Ba<sub>3</sub>CdO<sub>4</sub> (barium cadmium oxide) (Cmmm, no. 65) / r2SCAN / average volume per atom 19.5 A^3/atom
LaAsO4 (I41/a), at 1.5 GPa / PBEsol / average volume per atom 13.0 A^3/atom
MoIrSi (molybdenum iridium silicide) (Imma, no. 74) / PBEsol / average volume per atom 13.9 A^3/atom
α-Ga<sub>2</sub>O<sub>3</sub> / r2SCAN / average volume per atom 9.6 A^3/atom [lab value: Ga2O3 (C2/m): volume 10.44 Å³/atom (273 K, diffraction)]